Cs3YBr6 (Fm-3m), at 6 GPa; LDA; mean electron effective mass 0.63 electron masses
face-centered cubic magnesium; SevenNet-l3i5 (machine-learned potential); shear modulus (Hill average) 9.10 GPa; Young's modulus (Hill average) 25.16 GPa; Poisson's ratio (Hill average) 0.383; longitudinal speed of sound in a polycrystal 5.220 km/s; transverse speed of sound in a polycrystal 2.277 km/s; elastic Debye temperature 269.2 K [experiment: Mg (P63/mmc): shear modulus = 17.3 GPa (single crystal, Hill average of measured single-crystal constants), Poisson's ratio = 0.291 (293 K, isotropic aggregate), longitudinal speed of sound = 5.74 km/s; Mg (hcp, P63/mmc): Young's modulus = 44 GPa, transverse speed of sound = 3153 m/s (polycrystal); Mg (phase not stated): Debye temperature = 400 K (limit as T approaches 0 K)]
ordered AlAs0.5P0.5 (P3m1); PBEsol; calculated smallest direct gap 2.019 eV
PdNiIn2 (P21/m); LDA; formation energy -0.29 eV per atom
RhO2 (Fm-3m); PBE; volume 9.9 Å³ per atom
manganese(II) iodide, two-dimensional (2D) nanosheet, +1% uniaxial strain along a shortest lattice vector; PBE; net magnetic moment 0.00 μB per atom
ordered Nb0.5Ta0.5TiGe2 (Pmmm), at 16 GPa; PBEsol; density of states within about 0.2 eV of the Fermi level 0.507 states/eV per atom
NbBGe2 (R3m); PBEsol; volume 15.0 Å³ per atom
ordered In0.75Ga0.25Te, two-dimensional (2D) nanosheet, +3% biaxial strain in its plane; HSE06; calculated smallest direct gap 1.486 eV
aluminum tantalate (Cmc21); PBEsol; volume 11.9 Å³ per atom [experiment: AlTaO4 (C2/m): volume = 11.73 Å³/atom (diffraction)]
BaZrO2 (R3m), -3% uniaxial strain along [0001], other dimensions held; rev-vdW-DF2; mean Fermi velocity 2.048 10⁵ m/s; energy relative to the unstrained cell 6.118 meV/atom; uniaxial stress, positive in tension -3.078 GPa
La3ReO8 (Cmcm), +1% uniaxial strain along [100]; MACE-MPA-0+D3(BJ) (machine-learned potential); energy relative to the unstrained cell 0.416 meV/atom; uniaxial stress, positive in tension 0.931 GPa
FeCo3PdNi3 (P-4m2), +1.2% uniaxial strain along [001]; PBEsol; lattice constant a 3.528 Å; lattice constant c 7.126 Å; density 9.646 g/cm³; mean distance to the nearest neighbour 2.467 Å; shortest distance from Co to its first shell of neighbours 2.455 Å; longest distance from Co to its first shell of neighbours 2.560 Å
ordered CsSn2Cl2.5Br2.5 (Cm); PBEsol; mean electron effective mass 0.63 electron masses
Cs2MnPtI6 (P-3m1); PBE; volume 41.5 Å³ per atom
TiVO4, two-dimensional (2D) nanosheet, +1.5% uniaxial strain in its plane, at right angles to a shortest lattice vector; PBEsol; net magnetic moment 0.17 μB per atom
GaBAs2 (R3m); HSE06@PBE; calculated band gap 0.89 eV
InAlO3 (R32), +1.5% uniaxial strain along [1-100]; LDA; energy relative to the unstrained cell 1.917 meV/atom; uniaxial stress, positive in tension 3.923 GPa
L12 YTl3; PBEsol; mean Fermi velocity 7.251 10⁵ m/s; shear modulus (Hill average) 19.08 GPa; Young's modulus (Hill average) 51.42 GPa; elastic constant C11 75.18 GPa; elastic constant C12 46.55 GPa; elastic constant C44 23.13 GPa
alpha-cristobalite silica; r2SCAN; bulk modulus 15 GPa [experiment: bulk modulus = 16.4 GPa (α-cristobalite, 298 K, adiabatic, Voigt-Reuss-Hill average)]
HgCd4S3Se2 (R3m); HSE06; calculated smallest direct gap 1.093 eV
CoRhNiAl3 (P4mm); BLYP; calculated band gap 0.00 eV
MoSTe, two-dimensional (2D) nanosheet, -2% biaxial strain in its plane; HSE06@PBE (remark: doubtful); ionization potential 4.70 eV
rhombohedral lanthanum gallate (R-3c), -1.5% biaxial strain in the (0001) plane; PBEsol; calculated band gap 3.95 eV [experiment: unstrained LaGaO3 (orthorhombic perovskite, Pnma): band gap = 4.4 eV]